{"compound": "La9Ni2As6Te2", "space_group": "R-3m", "method": "DFT (r2SCAN)", "mean atomic volume [A^3/atom]": 29}
{"compound": "Ca2ThO4", "space_group": "Pbam", "method": "r2SCAN+rVV10", "mean atomic volume [A^3/atom]": 15}
{"compound": "La4Co3Ni", "space_group": "Pmm2", "method": "DFT-PBE", "mean atomic volume [A^3/atom]": 23}
{"compound": "eta-Mn3N2", "space_group": "I4/mmm", "method": "r2SCAN+rVV10", "mean atomic volume [A^3/atom]": 10}
{"compound": "TbCrO4", "space_group": "P21/c", "experiment": "TbCrO4 (I41/amd): volume 13.44 Å³/atom (diffraction)", "method": "r2SCAN+U", "mean atomic volume [A^3/atom]": 12}
{"compound": "RuAl6", "space_group": "Cmcm", "method": "DFT-PBE", "mean atomic volume [A^3/atom]": 16}
{"compound": "Cs3AsCl6", "space_group": "Fm-3m", "method": "r2SCAN+rVV10", "mean atomic volume [A^3/atom]": 36}
{"compound": "LuPaRh2", "space_group": "P21/c", "method": "DFT (r2SCAN)", "mean atomic volume [A^3/atom]": 20}
{"compound": "As2O3", "space_group": "Cc", "experiment": "As2O3 (P21/c): volume 15.30 Å³/atom (diffraction)", "method": "r2SCAN+rVV10", "mean atomic volume [A^3/atom]": 16}
{"compound": "UPH", "space_group": "P-6m2", "method": "r2SCAN+rVV10", "mean atomic volume [A^3/atom]": 16}
{"compound": "Yb3Tl", "space_group": "Pm-3m", "method": "DFT (r2SCAN)", "mean atomic volume [A^3/atom]": 29}
{"compound": "cubic vacancy-ordered double perovskite Rb2SnI6", "experiment": "volume 43.36 Å³/atom (diffraction)", "method": "r2SCAN+rVV10", "mean atomic volume [A^3/atom]": 42}
{"compound": "BeF2", "space_group": "I-43m", "experiment": "volume 17.24 Å³/atom (diffraction)", "method": "r2SCAN+rVV10", "mean atomic volume [A^3/atom]": 15}
{"compound": "FeIn2O4(OH)", "space_group": "P3m1", "method": "r2SCAN+rVV10", "mean atomic volume [A^3/atom]": 11}
{"compound": "NaReO4", "space_group": "F-43m", "method": "DFT-PBE", "mean atomic volume [A^3/atom]": 34}
{"compound": "WO3", "space_group": "P212121", "experiment": "WO3 (P21/c): volume 13.24 Å³/atom (diffraction)", "method": "r2SCAN+D4", "mean atomic volume [A^3/atom]": 13}